First-principles data

Hf$_{15}$ZrO$_{32}$ [P1] by DFT (r2SCAN) => formation energy -3.80 eV atom⁻¹
In$_{11}$CrMo$_{12}$O$_{48}$ [Cmmm] by r2SCAN+U => formation energy -1.98 eV atom⁻¹
Dy$_{4}$Te$_{3}$S$_{4}$ [C2/m] by DFT (r2SCAN) => formation energy -1.99 eV atom⁻¹
ZrSnF$_{6}$ [P2/c] by r2SCAN+rVV10 => formation energy -3.49 eV atom⁻¹
Ti2CuN [P63/mmc] by DFT (r2SCAN) => formation energy -0.99 eV atom⁻¹
CsHgTe [C2/m] by DFT (r2SCAN) => formation energy -0.72 eV atom⁻¹
rock-salt ScP [Fm$\bar{3}$m] by DFT (r2SCAN) => formation energy -1.69 eV atom⁻¹; vs measured: formation enthalpy = -343 kJ/mol (298 K, Knudsen effusion at 1767-2209 K)
La3Si [P42/n] by DFT-PBEsol => formation energy -0.41 eV atom⁻¹